DFT results

rev-vdW-DF2 gives monoclinic ZrCrNi<sub>4</sub>Te<sub>6</sub> (space group Pm) a volume of 22.6 Å³/atom.

PET-OMat-S (machine-learned potential) predicts that orthorhombic SrCuMnGe<sub>2</sub> (space group F222) (ordered F222 structure) (remark: not the ground state) has an energy of formation of -0.33 eV/atom.

PBEsol gives monoclinic Co<sub>2</sub>Ag<sub>2</sub>Ir<sub>3</sub> (space group Cm) a density of 15.67 g/cm³, a mean distance to the nearest neighbour of 2.546 Å, a lattice constant a of 9.184 Å, a lattice constant b of 2.693 Å, a lattice constant c of 7.806 Å and a β of the conventional cell of 92.48 °.

Experiment gives SrFeO3 (Pm-3m) an ordered moment of 2.96 μB (cubic perovskite, single crystal, for Fe, 2 K, single-crystal neutron diffraction). BEEF-vdW gives cubic perovskite SrFeO3 (space group Pm-3m) a density of states within about 0.2 eV of the Fermi level of 0.235 states/eV per atom, a spin polarisation near the Fermi level of -24.59 % and a largest spin moment on one atom of 2.894 μB.

r2SCAN+D3(BJ) predicts that orthorhombic CaLuSi<sub>2</sub> (space group Amm2) has a calculated band gap of 0.00 eV.

HSE06 gives tetragonal CdZnGe<sub>2</sub>As<sub>4</sub> (space group I-4) ([001] axis strained uniaxially by -0.8%) a lattice constant a of 5.849 Å, a lattice constant c of 11.20 Å, a density of 5.397 g/cm³, a mean distance to the nearest neighbour of 2.467 Å, a shortest distance from Cd to its first shell of neighbours of 2.621 Å and a longest distance from Cd to its first shell of neighbours of 2.621 Å.

MACE-MPA-0+D3(BJ) (machine-learned potential) gives InAl3PAs3 (space group Pmm2) (-2.4% uniaxial strain along [001], other dimensions held) an energy relative to the unstrained cell of 4.497 meV/atom and a uniaxial stress, positive in tension of -2.602 GPa.

PET-OMat-S (machine-learned potential) gives Sc3InN2 (space group P63/mmc) an energy of formation of -1.49 eV/atom.

SevenNet-0 (machine-learned potential) gives tetragonal MoCo<sub>2</sub>Pt (space group P4/mmm) an energy of formation of -0.16 eV/atom.

PET-MAD-S 1.6 (machine-learned potential) gives tetragonal V<sub>8</sub>Au (space group I4/mmm) an energy of formation of -0.07 eV/atom.

HSEsol predicts that trigonal Fr<sub>3</sub>HBr<sub>2</sub> (space group P-3m1) (remark: without LO-TO splitting) has a top optical phonon of 534 cm-1.

PET-MAD-S 1.6 (machine-learned potential) predicts that Na3LaAs2 (space group P-3m1) (remark: without LO-TO splitting) has a top optical phonon of 244 cm-1.

rMS-RPBEl gives monoclinic Sc<sub>3</sub>PS<sub>2</sub> (space group C2/c) a density of states within about 0.4 eV of the Fermi level of 0.404 states/eV per atom.

r2SCAN predicts that tetragonal LaNiRuSi<sub>2</sub> (space group P4/nmm) has an energy of formation of -0.84 eV/atom.

r2SCAN predicts that hexagonal Sb<sub>3</sub>Te<sub>4</sub> (space group P6<sub>3</sub>/m) has an energy of formation of 0.06 eV/atom.

r2SCAN gives monoclinic Nb<sub>3</sub>Mo<sub>2</sub>WC<sub>2</sub>N<sub>4</sub> (space group Cm) a mean distance from the W site to its 6 nearest neighbours of 2.180 Å.

HSE06 predicts that monoclinic Sc<sub>2</sub>GeO<sub>5</sub> (space group C2/c) ([010] axis strained uniaxially by +1%) has a mean electron mass of 0.67 m_e.

PBEsol predicts that monoclinic Pt<sub>2</sub>Ni<sub>3</sub>Al<sub>5</sub> (space group P2/m) ([001] axis strained uniaxially by +1.2%) has a volume of 12.8 Å³/atom.

GW (G0W0 from HSE06) gives CuAu-I ordered In<sub>0.5</sub>Ga<sub>0.5</sub>As (space group P-4m2) an onset of strong absorption (10 per μm) of 2.287 eV, a reflectance at 589 nm of 33.70 %, a refractive index at 589 nm of 3.738, an extinction coefficient at 589 nm of 0.322, a refractive index at 193 nm of 1.899 and an extinction coefficient at 193 nm of 2.607.

Measurements on unstrained Ca5Au2 (C2/c) find a volume of 31.50 Å³/atom (diffraction). r2SCAN gives monoclinic Ca<sub>5</sub>Au<sub>2</sub> (space group C2/c) ([010] axis strained uniaxially by -1.2%) a volume of 31.7 Å³/atom.

r2SCAN+rVV10 predicts that orthorhombic Fe<sub>2</sub>Pd<sub>3</sub>Ni<sub>3</sub> (space group Pmmm) (remark: without LO-TO splitting) has a top optical phonon of 260 cm-1.

r2SCAN gives trigonal Ba<sub>3</sub>ScCa<sub>2</sub>O<sub>9</sub> (space group P-3m1) a volume of 16.3 Å³/atom.

r2SCAN gives trigonal Hf<sub>2</sub>Au<sub>4</sub>Cd<sub>3</sub> (space group P-3m1) a density of 14.31 g/cm³, a mean distance to the nearest neighbour of 2.860 Å, a lattice constant a of 4.707 Å, a lattice constant c of 8.961 Å and a mean distance from the Hf site to its 14 nearest neighbours of 3.105 Å.

r2SCAN predicts that orthorhombic VTi<sub>2</sub>NbO<sub>8</sub> (space group Cmm2) has a net moment of 0.17 μB/atom.

rev-vdW-DF2 gives trigonal Ga<sub>6</sub>Al<sub>2</sub>Se<sub>5</sub>S<sub>3</sub> (space group P3m1) (+3% biaxial strain parallel to (0001), zero out-of-plane strain) a hole mass (harmonic mean over directions) of 0.340 m_e, an energy relative to the unstrained cell of 14.60 meV/atom and a mean in-plane stress, positive in tension of 3.215 GPa.

SevenNet-0 (machine-learned potential) gives orthorhombic FePtPd<sub>3</sub>Ir<sub>3</sub> (space group Pmm2) a volume of 14.5 Å³/atom.

r2SCAN+SOC gives orthorhombic La<sub>2</sub>YBiTe<sub>2</sub> (space group Imm2) ([001] axis strained uniaxially by +1.2%) a density of states within about 0.2 eV of the Fermi level of 0.552 states/eV per atom.

Experimentally, BaTiO3 (P4mm) at ambient pressure has a shear modulus of 38 GPa (ceramic, 298 K, about 99% dense, ultrasonic). Experimentally, BaTiO3 (cubic, Pm-3m) at ambient pressure has a Young's modulus of 120 GPa (ceramic, above Tc), a C11 of 214 GPa, a C12 of 140 GPa and a C44 of 119 GPa. PBEsol gives BaTiO3 (space group Pm-3m) (at 12 GPa) a shear modulus (Hill average) of 138.0 GPa, a Young's modulus (Hill average) of 345.4 GPa, an elastic constant C11 of 413.1 GPa, an elastic constant C12 of 141.1 GPa and an elastic constant C44 of 139.3 GPa.

SevenNet-0 (machine-learned potential) gives CuMn2InTe4 (space group I-42m) a lowest optical phonon at the zone centre (negative if imaginary) of 46.90 cm⁻¹.

PBEsol gives rhombohedral Sr<sub>2</sub>SiGeH<sub>12</sub> (space group R-3m) (-1.2% equibiaxial strain in (0001)) an energy relative to the unstrained cell of 1.163 meV/atom and a mean in-plane stress, positive in tension of -1.354 GPa.

PBEsol gives Zr4Pd4In2BiSb (space group I-4) (+0.5% biaxial strain in the (001) plane) a volume of 21.4 Å³/atom.

HSE06+D3 predicts that rhombohedral COTe (space group R3m) has a calculated smallest direct gap of 4.149 eV, a shear modulus (Hill average) of 2.61 GPa, a Young's modulus (Hill average) of 6.42 GPa, an elastic constant C11 of 5.88 GPa, an elastic constant C12 of 1.85 GPa and an elastic constant C13 of 0.74 GPa.